r2SCAN meta-GGA gives Al2MnSi (space group P63/mmc, hexagonal) a bulk modulus B0 of 132 GPa.
DFT (PBEsol) gives Ti6Sc2N7 (space group Fm-3m, cubic) a bulk modulus B0 of 243 GPa.
r2SCAN meta-GGA predicts that In2PtLa (space group Cmcm, orthorhombic) has a bulk modulus B0 of 85 GPa.
r2SCAN+U gives AlMn2CuO6 (space group P1, triclinic) a bulk modulus B0 of 194 GPa.
DFT (PBEsol) gives Zr3Si2C2 (space group P-3m1, trigonal) a bulk modulus B0 of 161 GPa.
r2SCAN+rVV10 predicts that ordered Hg0.75Zn0.25F (space group P21/c, monoclinic) has a bulk modulus B0 of 60 GPa.
r2SCAN+rVV10 predicts that NaNbTe2 (space group P63/mmc) has a bulk modulus B0 of 52 GPa.
r2SCAN meta-GGA gives GeIrO4 (space group P2/m) a bulk modulus B0 of 64 GPa.
r2SCAN meta-GGA gives Al2OsRu2Ti (space group P-3m1, trigonal) a bulk modulus B0 of 234 GPa.
r2SCAN meta-GGA predicts that Ga2O3 (space group P61) has a bulk modulus B0 of 69 GPa. Measurements on Ga2O3 (β, C2/m) find a bulk modulus of 185 GPa (single crystal).
r2SCAN meta-GGA predicts that Be2NaBO4 (space group I-42m, tetragonal) has a bulk modulus B0 of 190 GPa.
r2SCAN meta-GGA predicts that Pt4CsGe4 (space group I4/m, tetragonal) has a bulk modulus B0 of 99 GPa.
r2SCAN meta-GGA predicts that Cr3Nb9S16 (space group C2/m) has a bulk modulus B0 of 96 GPa.
r2SCAN meta-GGA predicts that TaSrBaRb3O6 (space group C2, monoclinic) has a bulk modulus B0 of 68 GPa.
r2SCAN meta-GGA gives SnHfO4 (space group P2/m, monoclinic) a bulk modulus B0 of 216 GPa.
r2SCAN meta-GGA gives ZnIrBa (space group P63/mmc, hexagonal) a bulk modulus B0 of 66 GPa.
r2SCAN+rVV10 predicts that CsBa6HfRu4O18 (space group P3m1) has a bulk modulus B0 of 102 GPa.
r2SCAN+rVV10 predicts that B-type yttria has a bulk modulus B0 of 157 GPa. When Y2O3 (C2/m) is measured, the bulk modulus is 155 GPa (powder, pressure-volume equation of state).
r2SCAN meta-GGA predicts that SrO3 (space group Aea2, orthorhombic) has a bulk modulus B0 of 65 GPa.
r2SCAN+rVV10 gives PbZrI6 (space group P-31c) a bulk modulus B0 of 12 GPa.
r2SCAN+rVV10 predicts that ordered MgTe0.75S0.25 (space group Pmm2, orthorhombic) has a bulk modulus B0 of 43 GPa.
r2SCAN+rVV10 gives PtTiSi (space group F-43m, cubic) a bulk modulus B0 of 184 GPa.
r2SCAN+rVV10 gives In3Se2 (space group R-3m, rhombohedral) a bulk modulus B0 of 41 GPa.
r2SCAN meta-GGA gives AlMn4V3 (space group Pmmm, orthorhombic) a bulk modulus B0 of 99 GPa.
r2SCAN meta-GGA gives FeMnGe (space group P-62m, hexagonal) a bulk modulus B0 of 149 GPa.
r2SCAN meta-GGA gives Zr2RbS3 (space group P-3m1, trigonal) a bulk modulus B0 of 74 GPa.
r2SCAN meta-GGA gives SnAu2BaS4 (space group C2221, orthorhombic) a bulk modulus B0 of 33 GPa.
r2SCAN meta-GGA predicts that PbPd5 (space group R-3m, rhombohedral) has a bulk modulus B0 of 157 GPa.
r2SCAN meta-GGA predicts that Nb16Ba5O23F2 (space group I4/mmm, tetragonal) has a bulk modulus B0 of 172 GPa.
r2SCAN meta-GGA predicts that HfSm2N3 (space group C2/c, monoclinic) has a bulk modulus B0 of 185 GPa.
r2SCAN+U gives PbSrRb2F6 (space group P21/c, monoclinic) a bulk modulus B0 of 43 GPa.
r2SCAN meta-GGA gives TaHfN2 (space group P4/mmm, tetragonal) a bulk modulus B0 of 315 GPa.